With DFT (PBEsol), we obtain for Cd2Sn2AsBiSb2 (C2) (remark: without LO-TO splitting) an ω_max(Γ) of 203 cm-1.
With PET-OMAD-S (machine-learned potential), we obtain for ScGaSe2Te (No. 44) a Sc2Se2Te–Ga2Se2Te mixing energy (Immm endmembers as reference) of 67.61 meV atom⁻¹.
Calculations on Rb2KInI2Br2 (No. 10) with hybrid DFT (HSE06) yield a formation energy of -1.5 eV atom⁻¹.
Calculations on full-Heusler MnCo2Sn with DFT (r2SCAN) yield a unit cell dimension a of 5.952 angstrom, a density of 9.185 g cm⁻³, a ⟨dNN⟩ of 2.577 angstrom, a minimum first-shell coordination distance d_min of Co of 2.577 angstrom and a longest Co bond length in the first coordination shell of 2.577 angstrom. Experimentally, it has a = 5.984 Å.